DFT results

SnGe3O8 in Cmmm, F substituting for O (site 1 of 3), 1 in 16 by DFT (r2SCAN) => a-axis length 6.455 Å, length of lattice vector b 6.425 Å, cell length c 6.010 Å, average nearest-neighbor distance at the 3-coordinate dopant site 2.106 Å, lattice volume change on a per-atom basis 3.614 %
CuP2 in P21/c, neutral H interstitial, 24-atom cell by DFT-LDA => calculated largest energy gap near the Fermi level 0.300 eV, calculated occupied-unoccupied gap 0.000 eV [expt.: undoped CuP2 (P21/c): band gap 1.55 eV (optical absorption edge at room temperature)]
Hf3CuGa3 in C2/m by DFT (PBEsol) => bulk modulus K 138 GPa
(0001)-oriented Ni3Ti-type ZrPd3 surface, 6.9-Å-thick slab by DFT (r2SCAN) => N(E) within ~0.2 eV of E_F 0.347 states/eV per atom